First-principles data

tetragonal ZrTiPd (space group P4/nmm) was studied in WC, where its density of states within about 0.2 eV of the Fermi level equals 0.878 states/eV per atom.
Within DFT (r2SCAN), Zr2AgAl (space group I4/mmm) is found to have a density of states within about 0.2 eV of the Fermi level of 0.812 states/eV per atom, a mean Fermi velocity of 4.094 10⁵ m/s, a Drude plasma energy (mean over directions) of 4.615 eV, a Drude plasma energy (in the basal plane) of 4.957 eV, a Drude plasma energy (along c) of 3.841 eV and a resistivity times mean free path, ρλ (mean over directions) of 11.28 10⁻¹⁶ Ω m².
trigonal TiWAu (space group P-3m1) was studied in r2SCAN+rVV10, where its density of states within about 0.2 eV of the Fermi level equals 0.808 states/eV per atom.
orthorhombic NbAl (space group Cmcm) was studied in vdW-DF3-opt2, where its density of states within about 0.2 eV of the Fermi level equals 0.352 states/eV per atom and its mean Fermi velocity equals 4.515 10⁵ m/s.
orthorhombic Ca2MgRu2 (space group Immm) was studied in DFT (LDA), where its density of states within about 0.2 eV of the Fermi level equals 0.359 states/eV per atom.
Within SCAN, tetragonal VGeSb (space group I4mm) is found to have a density of states within about 0.2 eV of the Fermi level of 0.494 states/eV per atom and a mean Fermi velocity of 3.254 10⁵ m/s.
C54 TiSi2 (+2% biaxial strain in (010), no Poisson relaxation) was studied in DFT (PBEsol), where its density of states within about 0.2 eV of the Fermi level equals 0.383 states/eV per atom, its Drude plasma energy (mean over directions) equals 5.006 eV, its resistivity times mean free path, ρλ (mean over directions) equals 12.44 10⁻¹⁶ Ω m², its energy relative to the unstrained cell equals 15.35 meV/atom and its mean in-plane stress, positive in tension equals 8.415 GPa. Experiment gives unstrained TiSi2 (Fddd) a plasma energy of 4.2 eV (optical).
Within PBEsol+D3(BJ), orthorhombic Ag2MgGeS2Te2 (space group Fmm2) is found to have a density of states within about 0.2 eV of the Fermi level of 0.067 states/eV per atom.
hexagonal Mg4IrPdIn2 (space group P-6m2) (in the Mg4IrNiIn2 lattice) was studied in DFT (r2SCAN), where its density of states within about 0.2 eV of the Fermi level equals 0.473 states/eV per atom.
tetragonal RhPt2Pd (space group P4/mmm) was studied in DFT (LDA), where its density of states within about 0.2 eV of the Fermi level equals 1.909 states/eV per atom and its mean Fermi velocity equals 2.909 10⁵ m/s.
Within optB86b-vdW, tetragonal RuCu3Al4 (space group P4/mmm) is found to have a density of states within about 0.2 eV of the Fermi level of 0.264 states/eV per atom.
Within hybrid DFT (HSE06), rhombohedral In2Ga2SbN5 (space group R3m) is found to have a density of states within about 0.2 eV of the Fermi level of 0.231 states/eV per atom.
tetragonal Mg2YSi2 (space group I4/mmm) was studied in PBEsol+SOC, where its density of states within about 0.2 eV of the Fermi level equals 0.420 states/eV per atom.
Within DFT (PBEsol), trigonal Y2AlN3 (space group P-3m1) (in the Sc2AlN3 lattice) is found to have a density of states within about 0.2 eV of the Fermi level of 0.021 states/eV per atom, a shear modulus (Hill average) of 179.8 GPa, a Young's modulus (Hill average) of 464.4 GPa, an elastic constant C11 of 567.5 GPa, an elastic constant C12 of 250.7 GPa and an elastic constant C13 of 279.7 GPa.
tetragonal Sc3Pt2Zn (space group P4/mmm) was studied in TM (remark: doubtful), where its density of states within about 0.2 eV of the Fermi level equals 0.526 states/eV per atom.
tetragonal SrMg2CuGa (space group I4mm) was studied in DFT (LDA), where its density of states within about 0.2 eV of the Fermi level equals 0.687 states/eV per atom.
cubic AuZn (space group Pm-3m) (in the AuCu lattice) was studied in DFT (PBEsol), where its density of states within about 0.2 eV of the Fermi level equals 0.221 states/eV per atom and its mean Fermi velocity equals 15.40 10⁵ m/s.
Within PBEsol+SOC, tetragonal MoPdNi2Ge2 (space group P4mm) is found to have a density of states within about 0.2 eV of the Fermi level of 0.846 states/eV per atom.
Within BLYP, monoclinic TiTaCu2 (space group P2/m) is found to have a density of states within about 0.2 eV of the Fermi level of 0.830 states/eV per atom and a mean Fermi velocity of 3.765 10⁵ m/s.
orthorhombic SrCuO2 (+1.2% shear deformation between [010] and [001]) was studied in r2SCAN+D3(BJ), where its density of states within about 0.2 eV of the Fermi level equals 0.167 states/eV per atom, its energy relative to the unstrained cell equals 0.505 meV/atom and its shear stress equals 0.961 GPa.
orthorhombic Ta2SiC (space group Immm) was studied in HISS, where its density of states within about 0.2 eV of the Fermi level equals 0.182 states/eV per atom and its mean Fermi velocity equals 7.134 10⁵ m/s.
Within r2SCAN+SOC, cubic ordered W0.75Mo0.25 (space group Fm-3m) (remark: doubtful) is found to have a density of states within about 0.2 eV of the Fermi level of 0.406 states/eV per atom.
L12-ordered CoPt3 was studied in hybrid DFT (HSE06), where its density of states within about 0.2 eV of the Fermi level equals 0.574 states/eV per atom, its spin polarisation near the Fermi level equals 2.55 % and its largest spin moment on one atom equals 2.502 μB. When it is measured, the ordered moment is 1.64 μB (for Co, polarized neutron diffraction).
monoclinic WTi3Si3Ge (space group Pm) was studied in DFT (r2SCAN), where its density of states within about 0.2 eV of the Fermi level equals 0.467 states/eV per atom.
tetragonal BaAuInGe2 (space group I4mm) was studied in DFT (LDA), where its density of states within about 0.2 eV of the Fermi level equals 0.355 states/eV per atom.
Within DFT (r2SCAN), tetragonal Ti3InSi2 (space group P4/mmm) (in the Ti3InAl2 lattice) is found to have a density of states within about 0.2 eV of the Fermi level of 0.622 states/eV per atom, a Drude plasma energy (mean over directions) of 3.751 eV, a Drude plasma energy (in the basal plane) of 4.243 eV, a Drude plasma energy (along c) of 2.491 eV, a resistivity times mean free path, ρλ (mean over directions) of 14.16 10⁻¹⁶ Ω m² and a resistivity times mean free path, ρλ (in the basal plane) of 11.03 10⁻¹⁶ Ω m².
Within DFT (PBEsol), tetragonal MnPt8 (space group I4/mmm) (+6.75% shear deformation between [100] and [001]) is found to have a density of states within about 0.2 eV of the Fermi level of 1.173 states/eV per atom, a spin polarisation near the Fermi level of 25.42 %, a largest spin moment on one atom of 3.586 μB, an energy relative to the unstrained cell of 23.90 meV/atom and a shear stress of 7.693 GPa.
Within hybrid DFT (HSE06), rhombohedral Y2Ru3Ni (space group R-3m) is found to have a density of states within about 0.2 eV of the Fermi level of 0.382 states/eV per atom.
tetragonal ZrAgZnIn (space group P4mm) was studied in r2SCAN+SOC, where its density of states within about 0.2 eV of the Fermi level equals 0.449 states/eV per atom.
Within DFT (LDA), Sr2Cd2SiGe (space group P4mm) is found to have a density of states within about 0.2 eV of the Fermi level of 0.216 states/eV per atom.
Within hybrid DFT (HSE06), hexagonal Ti6PtAs2 (space group P-62m) is found to have a density of states within about 0.2 eV of the Fermi level of 0.533 states/eV per atom.
Within hybrid DFT (HSE06), orthorhombic TiWCoCu (space group Pmmm) (ε_[001] = +1%, uniaxial) is found to have a density of states within about 0.2 eV of the Fermi level of 0.624 states/eV per atom and a mean Fermi velocity of 4.731 10⁵ m/s.